Simulation summary

Crystal  Space group  Method  Atomic volume [Å3/atom]  observed
CsVBr3  P63/mmc  SevenNet-l3i5 (machine-learned potential)  34.3  volume 31.36 Å³/atom (diffraction)